First-principles data

crystal	symmetry	theory	remark	formation energy [eV per atom]	experiment
orthorhombic Zn3TaVO8	Cmc2_1, No. 36	r²SCAN+D3(BJ)-ATM	-	-2.24	-
monoclinic IrCoSi2	P2_1, No. 4	mBEEF	doubtful: it includes the strain energy of another functional's geometry	-0.53	-
orthorhombic HfTa3Pd2Sb6	Fmm2, No. 42	hybrid DFT (HSE06)	-	-0.32	-
rhombohedral AgInTe2	R3m, No. 160	hybrid DFT (HSE06)	doubtful: it includes the strain energy of another functional's geometry	-0.35	AgInTe2 (I-42d): formation enthalpy -0.298 eV per atom (at 298 K, by electromotive force measurements)
rhombohedral MgCd3ZnTe5	R3m, No. 160	DFT (LDA)	doubtful: it includes the strain energy of another functional's geometry	-0.43	-
rhombohedral LaHfP2	R-3m, No. 166	mBEEF	-	-1.50	-
orthorhombic Y3NbO7	Cmcm, No. 63	hybrid DFT (HSE06)	-	-3.48	-
In3GaSb4	Amm2	DFT (LDA)	doubtful: it includes the strain energy of another functional's geometry	-0.07	-
tetragonal NiAgZn5	P4/mmm, No. 123	MACE-MPA-0 (machine-learned potential)	-	-0.05	-
Ba2Pt2Zn	Immm	hybrid DFT (HSE06)	doubtful: it includes the strain energy of another functional's geometry	-0.74	-
trigonal Ca3Mg2Cu2As4	P-3m1, No. 164	PET-OMat-S (machine-learned potential)	-	-0.86	-
tetragonal Mg4Cu3In	P4/mmm, No. 123	PET-OMAD-S (machine-learned potential)	doubtful: it relaxed to a cell whose proportions differ from the given one's by over 8%	-0.05	-
rhombohedral Al2C3N6	R-3c, No. 167	SevenNet-l3i5 (machine-learned potential)	-	-0.51	-
Ag2CdSiS2Se2	Fmm2	DFT (r2SCAN)	-	-0.50	-
tetragonal V5Mo2	I4/mmm, No. 139	hybrid DFT (HSE06)	-	-0.08	-
hexagonal SrCu3Si2	P6/mmm, No. 191	vdW-DF2	-	-0.04	-